Q: What does rVV10 give for a two-dimensional (2D) nanosheet of In2SSe2 (C2/m) (1L)?
A: The electron affinity χ is 4.90 eV.

Q: What does vdW-DF give for a neutral Ga-on-Si antisite in Ba2Ga3Si (Fmmm) (24-atom cell, from the pure elements) (remark: doubtful: it includes the strain energy of another functional's geometry)?
A: The energy of formation is 0.08 eV.

Q: What does SevenNet-0 (machine-learned potential) give for Pd5Sn (Cmmm)?
A: The lowest optical phonon frequency at Γ (imaginary shown as negative) is 81.23 1/cm.

Task: estimate the r2SCAN+rVV10 result for the (110) face of Mo-Cu compound MoCu (P4/mmm) (5.4 Å thick layer) (remark: doubtful: it includes the strain energy of another functional's geometry).
Answer: surface energy γ 3.05 J/m2

Task: estimate the r2SCAN meta-GGA result for P_Te (site 2 of 4) in Sb6S2Te7 (C2/m) (1-in-21 replacement).
Answer: lattice constant a 21.27 Å, unit cell dimension b 4.197 Å, c-axis length 14.18 Å, average nearest-neighbor distance at the 6-coordinate dopant site 2.976 Å and ΔV/V (per-atom volumes) -1.486 %

Task: estimate the r2SCAN meta-GGA result for yttrium nickel copper arsenide (Y2Ni4CuAs3) (P-4m2).
Answer: lattice constant a 4.020 Å and c-axis length 9.504 Å

Task: estimate the HSE06 hybrid DFT result for Zn substituting for Si in stannite Cu2HgSiTe4 (I-42m) (1 in 4).
Answer: calculated maximum bandgap in the neighbourhood of the Fermi energy 0.645 eV and calculated HOMO-LUMO energy gap ΔEHL 0.000 eV

Q: What does r2SCAN meta-GGA give for the (100) face of lanthanum germanide (LaGe) (Cmcm) (9.1 Å thick layer)?
A: The surface energy γ is 1.26 J/m2.

Task: estimate the N12 result for neutral Va_S in La3Te2S (P-3m1) (24 atoms per supercell, pure elements as reference) (remark: doubtful: it includes the strain energy of another functional's geometry).
Answer: energy of formation 4.50 eV

Task: estimate the HSE06+D3(BJ) result for SbSe (C2/m).
Answer: calculated band gap 0.00 eV

Q: What does DFT (PBEsol) give for the Ni-Ag-Cu compound NiAgCu3 (Cm)?
A: The near-Fermi-level density of states (DOS, window half-width ≈ 0.4 eV) is 0.581 states/eV per atom and the highest spin moment of any atom is 0.000 μ_B.

Task: estimate the PET-OMat-S (machine-learned potential) result for neutral Va_Sn in manganese silver tin selenide (Mn2AgSnSe4) (I-42m) (32 atoms per supercell, pure elements as reference).
Answer: energy of formation 1.16 eV

Q: What does HSE06 hybrid DFT give for hexagonal MnCoGe?
A: The near-Fermi-level density of states (DOS, window half-width ≈ 0.4 eV) is 0.278 states/eV per atom, the spin polarization near the Fermi level is -22.00 % and the highest spin moment of any atom is 3.905 μ_B.
When it is measured, the ordered moment is 2.4 μB (hexagonal Ni2In-type, for Mn, NMR).

Task: estimate the DFT (PBEsol) result for CuAg3Ge4P4S4 (R3m).
Answer: cell volume per atom 20.5 Å3/atom

Q: What does rVV10 give for Cl_Se (next to 1 Sn and 2 Zr) in ZrSnS2Se2 (C2/m) (1-in-8 replacement) (remark: doubtful: it relaxed to a cell whose proportions differ from the given one's by over 8%)?
A: The ΔE_sub is -1.72 eV.

Task: estimate the r2SCAN meta-GGA result for the (110) face of Ti-Ru compound Ti5Ru (P4/mmm) (6.4 Å thick layer).
Answer: mean distance to the closest neighbouring atom 2.648 Å, separation of the film's two opposite outermost atomic planes 4.261 Å and shortest interatomic contact 2.571 Å